crystal & space group & case & functional & remark & result & experimental value \\
\hline
MgZn7O8 & R3m & -0.5% biaxial strain in the (10-10) plane & PET-OMAD-S (machine-learned potential) & - & energy difference ΔE with respect to the unstrained lattice 0.323 meV atom⁻¹; half-trace of the in-plane stress tensor (compression negative) -0.891 GPa & - \\
rhombohedral chromium(III) selenide & R-3 & +2.4% biaxial strain in the (0001) plane & r²SCAN & - & magnetic moment per atom 1.2 μ_B/atom & - \\
Ag2CuAl2 & I4/mmm & on the lattice of Co2CuAl2 & r²SCAN & - & average DOS within approximately ±0.2 eV of the Fermi level 0.192 states/eV per atom & - \\
B2PN & P-4m2 & -2.4% biaxial strain in the (001) plane, other dimensions held & PBE+D3 & without LO-TO splitting & highest Γ-point phonon frequency 955 cm-1 & - \\
Mg4ZrSnO8 & P2/m & +4.5% biaxial strain in the (001) plane & rigid-ion Morse (force field) & - & average volume per atom 12 Å³/atom & - \\
lithium arsenide & Fm-3m & - & GGA-PBE & - & average volume per atom 15 Å³/atom & Li3As (P63/mmc): volume 16.27 Å³/atom (diffraction) \\
CrFe2Co & I4/mmm & - & MACE-MPA-0 (machine-learned potential) & - & average volume per atom 11 Å³/atom & - \\
Ca2Hf2SiCl5 & Immm & on the lattice of Sr2Hf2SiCl5 & GGA-PBEsol & doubtful & average DOS within approximately ±0.2 eV of the Fermi level 0.260 states/eV per atom & - \\
Hf2TiSe6 & - & 2D sheet, +2% uniaxial strain along a shortest lattice vector & r2SCAN+rVV10 & - & ionization potential (IP) 5.8 eV & - \\
Ti7C3N4 & I4mm & - & r²SCAN & - & theoretical VBM–CBM gap 0.0 eV & - \\
GeSi2 & P3m1 & - & HSE06@PBE & - & theoretical VBM–CBM gap 1.1 eV & - \\
NbMoAs2 & P-6m2 & +1.2% shear strain between [1-100] and [11-20] & AM05 & - & theoretical VBM–CBM gap 0.0 eV & - \\